Computed values

Q: What does B1WC give for Cd3Zn3S5Se (P3m1) (on the lattice of Mg3Zn3S5Se)?
A: The computed smallest direct gap is 2.362 eV.

Q: What does HSEsol give for rhombohedral KNbO3 (R3m) (-0.75% uniaxial strain along [1-100])?
A: The computed smallest direct gap is 4.338 eV.

In the lab, GeBi2Te4 (R-3m) shows a band gap of 0.2 eV.
Q: What does HSE give for GeBi₂Te₄ (R3m, No. 160)?
A: The computed smallest direct gap is 0.680 eV.

Q: What does HISS give for Sn₂PbSi₅ (Cm, No. 8)?
A: The computed smallest direct gap is 0.798 eV.

Task: estimate the HSE12s result for Li₂TiCl₆ (R3̄, No. 148) (fixed Li₂HfCl₆ cell).
Answer: computed smallest direct gap 3.846 eV

Experiment gives CuAlTe2 (I-42d) a band gap of 2.06 eV.
Task: estimate the HSE result for copper aluminum ditelluride (I4̄2d, No. 122).
Answer: computed smallest direct gap 2.200 eV

Q: What does r²SCAN give for K2HfCl4Br2 (I4/m)?
A: The computed smallest direct gap is 4.244 eV.

Task: estimate the optB88-vdW result for wurtz-stannite MgCu₂SiSe₄.
Answer: computed smallest direct gap 0.766 eV